O6Pb2SSe (Pm) / SevenNet-l3i5 (machine-learned potential) / formation enthalpy -1.17 eV/atom
Al2B3InSb6 (Cm) / WC (remark: doubtful: it includes the strain energy of another functional's geometry) / formation enthalpy 0.34 eV/atom
Ga3Ta (I4/mmm) / GGA-PBEsol / formation enthalpy -0.23 eV/atom
β-GaN / r²SCAN / formation enthalpy -0.65 eV/atom [measured: GaN (P63mc): formation enthalpy = -100 kJ/mol]